Calculated properties

| crystal | symmetry | system | functional | volume [Å³/atom] | experiment |
|---|---|---|---|---|---|
| trigonal CaK2Se2 | #164 | +0.8% biaxial strain in the (10-10) plane | MS0 | 32.3 | - |
| orthorhombic sulfur (S) | #63 | at 1.5 GPa | PET-MAD-S 1.6+D3(BJ) (machine-learned potential) | 22.2 | S (Fddd) at ambient pressure: volume = 25.78 Å³/atom (diffraction) |
| orthorhombic In2SnS4 | #63 | - | MACE-MPA-0 (machine-learned potential) | 22.8 | - |
| monoclinic SrCaPtCuAl4 | #5 | Amm2 order | DFT-PBEsol | 20.2 | - |